Simulation summary

GGA-PBEsol predicts that half-Heusler TiNiSb has an elastic tensor component C44 of 63.09 GPa, a Poisson's ratio (Voigt–Reuss–Hill average) of 0.302, a polycrystalline longitudinal sound velocity of 5.484 km s⁻¹, a S-wave velocity of the polycrystalline material of 2.923 km s⁻¹ and a Debye temperature from elastic constants of 379.0 K.
GGA-PBEsol gives CsCl-type ZrRu an elastic tensor component C44 of 68.84 GPa, a Poisson's ratio (Voigt–Reuss–Hill average) of 0.312, a polycrystalline longitudinal sound velocity of 5.757 km s⁻¹, a S-wave velocity of the polycrystalline material of 3.011 km s⁻¹ and a Debye temperature from elastic constants of 390.8 K.
PET-OMAD-S (machine-learned potential) predicts that GaYN2 [P-4m2] has an elastic tensor component C44 of 13.72 GPa, a Poisson's ratio (Voigt–Reuss–Hill average) of 0.397, a polycrystalline longitudinal sound velocity of 5.726 km s⁻¹, a S-wave velocity of the polycrystalline material of 2.367 km s⁻¹ and a Debye temperature from elastic constants of 327.6 K.
PET-OMAD-S (machine-learned potential) gives AlB2-type zirconium diboride [P6/mmm, #191] (under 7.5 GPa) an elastic tensor component C44 of 246.9 GPa, a Poisson's ratio (Voigt–Reuss–Hill average) of 0.154, a polycrystalline longitudinal sound velocity of 9.125 km s⁻¹, a S-wave velocity of the polycrystalline material of 5.833 km s⁻¹ and a Debye temperature from elastic constants of 893.2 K. Experiment gives ZrB2 (P6/mmm) at ambient pressure a Poisson's ratio of 0.11 (polycrystal) and a Debye temperature of 585 K. Experiment gives ZrB2 (hexagonal, P6/mmm) at ambient pressure a C44 of 248 GPa.
PET-OMAD-S (machine-learned potential) predicts that CaMg₂Sb₂ [P3̄m1, #164] has an elastic tensor component C44 of 28.77 GPa, a Poisson's ratio (Voigt–Reuss–Hill average) of 0.227, a polycrystalline longitudinal sound velocity of 4.345 km s⁻¹, a S-wave velocity of the polycrystalline material of 2.582 km s⁻¹ and a Debye temperature from elastic constants of 281.3 K. When it is measured, the longitudinal speed of sound is 4.33 km/s (polycrystal) and the transverse speed of sound is 2.716 km/s (polycrystal).
GGA-PBEsol gives bcc tantalum an elastic tensor component C44 of 79.43 GPa, a Poisson's ratio (Voigt–Reuss–Hill average) of 0.347, a polycrystalline longitudinal sound velocity of 4.238 km s⁻¹, a S-wave velocity of the polycrystalline material of 2.050 km s⁻¹ and a Debye temperature from elastic constants of 263.3 K. In the lab, Ta (Im-3m) shows a C44 of 82.5 GPa (single crystal, 293 K, adiabatic), a Poisson's ratio of 0.35 (bcc, soft annealed), a longitudinal speed of sound of 4.16 km/s (polycrystal), a transverse speed of sound of 2.09 km/s (polycrystal) and a Debye temperature of 240 K (calorimetric, limit at 0 K).
MACE-MPA-0 (machine-learned potential) gives ordered In₀.₅Ga₀.₅P [P4/mmm, #123] an elastic tensor component C44 of 32.37 GPa, a Poisson's ratio (Voigt–Reuss–Hill average) of 0.287, a polycrystalline longitudinal sound velocity of 5.137 km s⁻¹, a S-wave velocity of the polycrystalline material of 2.806 km s⁻¹ and a Debye temperature from elastic constants of 348.4 K.
PET-MAD-S 1.6+D3(BJ) (machine-learned potential) predicts that GaBP2 [R3m] has an elastic tensor component C44 of 76.38 GPa, a Poisson's ratio (Voigt–Reuss–Hill average) of 0.209, an estimated Vickers hardness (empirical correlation) of 12.47 GPa, a polycrystalline longitudinal sound velocity of 7.677 km s⁻¹, a S-wave velocity of the polycrystalline material of 4.654 km s⁻¹ and a Debye temperature from elastic constants of 613.9 K.
PET-OMAD-S (machine-learned potential) gives YPd₂Si₂ [I4/mmm, #139] an elastic tensor component C44 of 71.65 GPa, a Poisson's ratio (Voigt–Reuss–Hill average) of 0.326, a polycrystalline longitudinal sound velocity of 5.340 km s⁻¹, a S-wave velocity of the polycrystalline material of 2.712 km s⁻¹ and a Debye temperature from elastic constants of 354.5 K.
GGA-PBEsol gives GaBAs₂ [P4̄m2, #115] (-2.4% (001) biaxial strain) an elastic tensor component C44 of 81.27 GPa, an E_strained − E_unstrained of 13.07 meV atom⁻¹, an average in-plane normal stress (+ tensile, − compressive) of -4.755 GPa, a Poisson's ratio (Voigt–Reuss–Hill average) of 0.242, a polycrystalline longitudinal sound velocity of 6.046 km s⁻¹ and a S-wave velocity of the polycrystalline material of 3.525 km s⁻¹.
GGA-PBEsol gives rock-salt titanium carbide [Fm3̄m, #225] an elastic tensor component C44 of 171.0 GPa, a Poisson's ratio (Voigt–Reuss–Hill average) of 0.214, a polycrystalline longitudinal sound velocity of 10.15 km s⁻¹, a S-wave velocity of the polycrystalline material of 6.120 km s⁻¹ and a Debye temperature from elastic constants of 938.2 K. As measured, it has a C44 of 178 GPa (halite, single crystal), a Poisson's ratio of 0.19, a longitudinal speed of sound of 10.03 km/s (298 K), a transverse speed of sound of 6.1 km/s (ceramic, 96% dense, pulse-echo ultrasonic) and a Debye temperature of 929 K (300 K).
PET-OMAD-S (machine-learned potential) predicts that aluminum sulfide [R3̄c, #167] has an elastic tensor component C44 of 49.22 GPa, a Poisson's ratio (Voigt–Reuss–Hill average) of 0.273, a polycrystalline longitudinal sound velocity of 7.645 km s⁻¹, a S-wave velocity of the polycrystalline material of 4.270 km s⁻¹ and a Debye temperature from elastic constants of 549.5 K.